Computed values

NbSnS<sub>2</sub> (space group P6<sub>3</sub>/mmc), at 3 GPa by PET-OMAD-S (machine-learned potential) → mean atomic volume 20 Å³ per atom [expt.: NbSnS2 (P63/mmc) at ambient pressure: volume 20.78 Å³/atom (diffraction)]